BEEF-vdW run on Sr2AgGa4Ge3 (C222, #21), In_Ga defect (site 2 of 3), sublattice concentration 1/12 finished: near-Fermi-level density of states (DOS, window half-width ≈ 0.4 eV) = 0.326 states/eV per atom
r2SCAN+SOC run on Sc14HfTi (Amm2), neutral Ti interstitial, 32-atom cell finished: near-Fermi-level density of states (DOS, window half-width ≈ 0.4 eV) = 1.395 states/eV per atom
WC run on MgV2O4 (R3m) finished: near-Fermi-level density of states (DOS, window half-width ≈ 0.4 eV) = 0.491 states/eV per atom, spin polarisation of the electronic states near the Fermi level = 92.79 %, highest spin magnetic moment among all atomic sites = 1.915 μ_B; vs measured: MgV2O4 (tetragonally distorted spinel, I-4m2): ordered moment 0.47 μB (for V, neutron diffraction)
DFT-PBEsol run on NbVMo2B4 (Amm2, #38), Ga_B defect (site 1 of 3), sublattice concentration 1/12 finished: near-Fermi-level density of states (DOS, window half-width ≈ 0.4 eV) = 0.437 states/eV per atom
DFT-HSE06 run on Mg2VO4 (Fd-3m, #227), Pt_V defect, sublattice concentration 1/4 finished: near-Fermi-level density of states (DOS, window half-width ≈ 0.4 eV) = 0.000 states/eV per atom, net spin magnetisation per cell = 5 μ_B, highest spin magnetic moment among all atomic sites = 1.557 μ_B
DFT-r2SCAN run on ordered TiFe2Al0.5Ga0.5 (Pmma, #51), Hf_Ti defect (14-fold site), 25% Hf-doped (remark: doubtful: the cells may be in different spin or electronic states, so their differences needn't come from the stated change) finished: near-Fermi-level density of states (DOS, window half-width ≈ 0.4 eV) = 0.595 states/eV per atom, spin polarisation of the electronic states near the Fermi level = -20.83 %, net spin magnetisation per cell = 11.44 μ_B, highest spin magnetic moment among all atomic sites = 2.296 μ_B
DFT (LDA) run on Zr3CN2 (P-6m2) finished: near-Fermi-level density of states (DOS, window half-width ≈ 0.4 eV) = 0.264 states/eV per atom
r2SCAN+D3(BJ) run on Zr2TiMo3N6 (P312, #149), V_Zr× defect (site 1 of 2), 36-site supercell finished: near-Fermi-level density of states (DOS, window half-width ≈ 0.4 eV) = 0.357 states/eV per atom
DFT-PBEsol run on CsCl-type RhIn (Pm-3m, #221), Sb_Rh defect, sublattice concentration 1/16 finished: near-Fermi-level density of states (DOS, window half-width ≈ 0.4 eV) = 0.513 states/eV per atom
OFR2 run on Ir4Al2InSn3 (Pm, #6) finished: near-Fermi-level density of states (DOS, window half-width ≈ 0.4 eV) = 0.326 states/eV per atom
DFT (LDA) run on Ca5LaAg4Ga2 (P4/mmm), middle pair finished: near-Fermi-level density of states (DOS, window half-width ≈ 0.4 eV) = 0.687 states/eV per atom
DFT-r2SCAN run on Zr3RhNiAuZn3 (P3, #143) finished: near-Fermi-level density of states (DOS, window half-width ≈ 0.4 eV) = 0.612 states/eV per atom
DFT-PBEsol run on Zr3B4 (Immm, #71), C_i× defect, 35-site supercell finished: near-Fermi-level density of states (DOS, window half-width ≈ 0.4 eV) = 0.343 states/eV per atom
DFT-r2SCAN run on FeCu4S4 (I-42m), Co substituting for Fe, 1 in 4 finished: near-Fermi-level density of states (DOS, window half-width ≈ 0.4 eV) = 0.381 states/eV per atom, spin polarisation of the electronic states near the Fermi level = 33.09 %, net spin magnetisation per cell = 16.45 μ_B, highest spin magnetic moment among all atomic sites = 3.313 μ_B
DFT-HSE06 run on Sc2AsSe (P63/mmc, #194) finished: near-Fermi-level density of states (DOS, window half-width ≈ 0.4 eV) = 0.363 states/eV per atom, Hill shear modulus = 60.83 GPa, Young's modulus E in the Hill approximation = 149.2 GPa, elastic tensor component C11 = 157.7 GPa, elastic tensor component C12 = 49.78 GPa, elastic tensor component C13 = 58.04 GPa
OFR2 run on PtIn5 (Fmmm, #69), Sn_In defect (site 2 of 3), sublattice concentration 1/20 finished: near-Fermi-level density of states (DOS, window half-width ≈ 0.4 eV) = 0.279 states/eV per atom